Simulation summary

- MgZn3O4 in P3m1, (11-20) surface, 4.9 Å film: MACE-MPA-0 (machine-learned potential) surface energy σ 1.07 J m⁻²
- PbSbAsO6 in P312: DFT (PBEsol) unit cell dimension a 5.137 Å, lattice parameter c 5.410 Å, theoretical density 6.713 g/cm³, average nearest-neighbor distance 1.957 Å, shortest interatomic distance 1.866 Å
- α-SnO in P4/nmm: DFT-LDA electronic density of states near the Fermi level (within about 0.2 eV) 0.052 states/eV per atom
- Hf3ZrS5Se3 in Pm, two-dimensional crystal, layer count 1: PBE+D3(BJ) orientationally averaged effective hole mass (harmonic average) 0.198 m0
- AgLiCl2 in R-3m, (10-10) surface, 6.4 Å film: DFT-LDA (remark: doubtful: it includes the strain energy of another functional's geometry) surface energy σ 0.34 J m⁻²
- C3Si2 in R3m, neutral C vacancy (site 1 of 6), 40-atom cell, Si-rich: DFT (PBEsol) ΔE_f 3.43 eV
- copper indium aluminum oxide Cu2InAlO4 in P-6m2: SevenNet-0 (machine-learned potential) enthalpy of formation -1.54 eV per atom
- zirconium scandium vanadium telluride Zr5ScVTe2 in Amm2: DFT (PBE) electronic density of states near the Fermi level (within about 0.4 eV) 0.841 states/eV per atom
- lead hafnium titanium oxide Pb2HfTiO6 in P4mm, neutral Ti vacancy defect, 40-site supercell, all Δμ = 0 relative to the elemental phases: PW91 (remark: doubtful: it includes the strain energy of another functional's geometry) ΔE_f 12.70 eV
- InGaN2 in P-4m2, neutral In vacancy, 32-atom cell: DFT-LDA net spin magnetic moment per cell 3 μB, largest atomic spin magnetic moment 0.675 μB
- TiWAl6 intermetallic in C2/m, In atom occupying an Al lattice site (next to 8 Al, 2 Ti and 2 W), 1 in every 18 substituted: LAK electronic density of states near the Fermi level (within about 0.4 eV) 0.236 states/eV per atom
- Nb3C2I in P-3m1, neutral C vacancy defect, 24 atoms per supercell: DFT (PBEsol) average displacement of first-nearest-neighbor atoms away from the defect site 0.029 Å, maximum displacement of a host atom from its unrelaxed position 0.101 Å
- Pd in Fm-3m, (110) surface, 7.0 Å film: CHGNet 0.3.0 (machine-learned potential) surface energy σ 1.22 J m⁻² [measured: Pd (fcc, Fm-3m): mean surface energy = 2.1 J/m²]
- alpha-GeSe in Pnma, sheet, 4 layers: rev-vdW-DF2 VBM depth below vacuum 4.73 eV [measured: GeSe (orthorhombic (GeS-type, Pnma)): ionisation energy = 5.47 eV (photoemission)]
- Sc2Ge2S5 in P-3m1, two-dimensional crystal, layer count 1: rev-vdW-DF2 enthalpy of formation -1.25 eV per atom
- Ga3Al2P5 in Cm, neutral P vacancy (site 2 of 5), 30-atom cell: DFT (PBE) (remark: doubtful: the moment doesn't fit the electron count, so bands are partly filled on this k-mesh) net spin magnetic moment per cell 0.875 μB, largest atomic spin magnetic moment 0.060 μB
- L12 FeCu3 in Pm-3m: DFT (PBEsol) (remark: not the ground state) ν (Hill average) 0.396
- GaAl2As2P(11-20) surface in P3m1, 4.0-Å-thick slab: HSE06@PBE calculated E_g (direct) 2.816 eV
- PbMg2I3Br3 in Pm: PBEsol+D3(BJ) excess enthalpy over a mechanical mixture of R3m PbMg2I6 and R3m PbMg2Br6 9.840 meV per atom
- BiSbTe3 in C2/m, sheet, 1 layer: PBE+D3(BJ) cleaving energy 0.47 J m⁻²
- In2GaAs3 in P3m1, (11-20) surface, 8.4 Å film: DFT (PBEsol) surface energy σ 0.54 J m⁻²
- gallium phosphide GaP: PBEsol+D3(BJ) max. Γ phonon freq. (computed cell) 376.3 cm^-1
- lanthanum iridium silicide LaIrSi3 in I4mm, neutral antisite Ir on the Si sublattice (5-fold site), 25-site supercell, all Δμ = 0 relative to the elemental phases: DFT (PBEsol) ΔE_f -0.04 eV
- Sb4Se3Te3, S atom occupying a Te lattice site (site 3 of 3) in a sheet, 1 in every 6 substituted: DFT-LDA VBM depth below vacuum 5.22 eV
- HfZrS3Se in P3m1, P atom occupying a S lattice site (site 1 of 3), 1 in every 12 substituted: PET-OMat-S+D3(BJ) (machine-learned potential) substitution energy 2.65 eV
- Bi5SbTe9 in Cm, two-dimensional crystal, 2 monolayers: PET-MAD-S 1.6+D3(BJ) (machine-learned potential) cleaving energy 0.33 J m⁻²
- titanium molybdenum nitride TiMoN2 in P3m1, O atom occupying a N lattice site (site 2 of 4), 6.25% O substitution: DFT (PBE) (remark: doubtful: the average over energy may be far from the value at the Fermi level itself, and can even change the other way) electronic density of states near the Fermi level (within about 0.4 eV) 0.504 states/eV per atom
- In3Ga3Se4Te2 in Cm, two-dimensional crystal, 2 monolayers: PBE+D3(BJ) orientationally averaged effective hole mass (harmonic average) 4.435 m0
- indium nitride InN, (11-20) facet, 3.6-Å-thick slab: DFT (PBE) VBM depth below vacuum 5.43 eV
- Ti3MoSi2C6 in C2, (100) surface, 9.7 Å film: r2SCAN meta-GGA electronic density of states near the Fermi level (within about 0.2 eV) 0.227 states/eV per atom
- 1H-CaAlSi(11-20) surface, 8.4-Å-thick slab: r2SCAN meta-GGA electronic density of states near the Fermi level (within about 0.2 eV) 0.479 states/eV per atom
- Co3Ag3Cu3InPd2 in P3m1: DFT (PBEsol) net spin moment 0.40 μ_B/atom